Simulation summary

Zirconium substituting for tantalum (Zr$_\text{Ta}$) in TlTaF$_{6}$ in Fm-3m (sublattice concentration 1/4) was studied in DSH (remark: doubtful), where its total magnetic moment per cell equals 1 Bohr magnetons. Within r²SCAN+D3(BJ)-ATM+SOC, Ti2VGe2 in P4/mbm is found to have a DOS near E$_{F}$ (about ±0.4 eV) of 0.588 states/eV per atom. Within r2SCAN, a neutral iron vacancy (V$_\text{Fe}$) (site 4 of 4) in Fe$_{15}$Ni in Pm-3m (32-atom supercell) (remark: doubtful) is found to have a total magnetic moment per cell of 79.74 Bohr magnetons. Within sX-LDA, a (100) slab of InGaBSb$_{3}$ in Imm2 (4.1 Å slab) is found to have a computed bandgap energy of 0.57 eV. A neutral titanium vacancy (V$_\text{Ti}$) (11-fold site) in Ti$_{5}$GeSi$_{2}$ in Fmmm (32-atom supercell) was studied in r²SCAN+SOC, where its DOS near E$_{F}$ (about ±0.4 eV) equals 0.968 states/eV per atom. SnNi$_{2}$Se$_{3}$ in P-3m1 was studied in MACE-MPA-0 (machine-learned potential), where its G$_{H}$ equals 24.29 GPa, its VRH-averaged elastic modulus E equals 63.27 GPa, its elastic stiffness coefficient c$_{11}$ equals 98.86 GPa, its elastic stiffness coefficient c$_{12}$ equals 42.48 GPa, its elastic stiffness coefficient c$_{13}$ equals 39.09 GPa and its elastic stiffness coefficient c$_{33}$ equals 59.49 GPa. Within PET-MAD-S 1.6+D3(BJ) (machine-learned potential), PtSn$_{2}$Nb$_{2}$S$_{10}$ in Cm is found to have a G$_{H}$ of 19.21 GPa, a VRH-averaged elastic modulus E of 48.26 GPa and a VRH Poisson's ratio of 0.256. Within r²SCAN+SOC, the (101) surface of KRh2P2 in I4/mmm (7.4 Å film) is found to have a WF of 4.46 eV. Within HSE06, a (100) slab of BaSrCdAs$_{2}$ in Cmc2$_{1}$ (4.5 Å slab) is found to have a computed bandgap energy of 1.36 eV. Ni substituting for Au in LaAuBi2 in P4/nmm (1 in 8) was studied in r2SCAN, where its length of lattice vector a equals 4.694 angstrom, its c equals 10.18 angstrom, its mean dopant–neighbour distance over the 12 closest atoms equals 3.193 angstrom and its volume change per atom equals -0.444 %. FrCsH$_{2}$O$_{2}$ in Cm was studied in PET-MAD-S 1.6 (machine-learned potential), where its G$_{H}$ equals 14.15 GPa, its VRH-averaged elastic modulus E equals 34.86 GPa, its ΔH$_{mix}$ relative to FrHO (Cmc21) and CsHO (Cmc21) equals 9.308 meV atom⁻¹, its VRH Poisson's ratio equals 0.232, its isotropic aggregate V$_{P}$ equals 2.695 km/s and its speed of sound (shear waves, polycrystal) equals 1.592 km/s. A neutral molybdenum-on-titanium antisite (Mo$_\text{Ti}$) in TiMoCN in P6$_{3}$mc (32-atom supercell) was studied in PBEsol+DMFT, where its maximum dynamically screened moment of a d shell in the paramagnetic state equals 0.208 Bohr magnetons and its instantaneous d-shell moment (maximum over sites) equals 1.732 Bohr magnetons. Within r²SCAN+rVV10, a (100) slab of Ni$_{2}$SnSb in Pmmn (11.9 Å slab) is found to have a WF of 4.73 eV. Within r²SCAN+rVV10, indium substituting for palladium (In$_\text{Pd}$) in TiPd in P4/mmm (sublattice concentration 1/16) is found to have an energy of substitution of 0.78 eV. In$_{2}$SnO$_{5}$ in Cmcm was studied in r2SCAN, where its computed widest band gap in the vicinity of the Fermi level equals 1.987 eV and its computed gap between the highest occupied and lowest unoccupied levels equals 1.987 eV. Within EAM (force field), a (11-20) slab of FePt$_{3}$Ni$_{3}$ in R3m (5.3 Å slab) is found to have a surface energy per unit area of 2.38 J m⁻². Within PBEsol, KUO$_{3}$ in Pm-3m is found to have an ω$_{max}$(Γ) of the simulation cell of 805.4 cm⁻¹ and a largest local spin magnetic moment μ$_{spin}$ of 0.841 Bohr magnetons. As measured, it has an ordered moment of 0.2 μB (for U, roughly, at a low temperature, by neutron diffraction, on a powder). Scandium substituting for titanium (Sc$_\text{Ti}$) in HfTiSi in P31m (sublattice concentration 1/9) was studied in r²SCAN+SOC, where its DOS near E$_{F}$ (about ±0.4 eV) equals 0.643 states/eV per atom. Within LDA, a neutral zirconium vacancy (V$_\text{Zr}$) (next to 4 S and 2 Se) in a sheet of Zr$_{3}$S$_{2}$Se$_{4}$ (27-atom supercell) (remark: doubtful) is found to have an ionization potential of 6.35 eV. Within HSE06, Cd$_{2}$SnSe$_{3}$S in P1 is found to have a calculated density of 5.096 g cm⁻³, an average nearest-neighbor distance of 2.512 angstrom, a length of lattice vector a of 5.799 angstrom, a cell parameter along the b axis of 5.826 angstrom, a c of 7.170 angstrom and a mean bond length at the Se site for 3-fold coordination of 2.628 angstrom. Within r2SCAN, Sc8C3Se3O in R-3m is found to have a length of lattice vector a of 6.891 angstrom and a c of 18.12 angstrom. A (010) slab of YAsS in Pnma (5.7 Å slab) was studied in PBEsol, where its WF equals 4.65 eV. Within LDA, Ga substituting for Si (next to 2 Ge and 2 Si) in Si2GeSn in I212121 (1 in 16) (remark: doubtful: it includes the strain energy of another functional's geometry) is found to have an energy of substitution of 0.07 eV. Within PET-OMAD-S (machine-learned potential), cadmium substituting for magnesium (Cd$_\text{Mg}$) (next to 3 Ag, 4 Au, 6 Mg and 1 Rh) in Mg$_{4}$RhAu$_{2}$Ag in R-3m (sublattice concentration 1/16) is found to have an energy of substitution of 0.57 eV.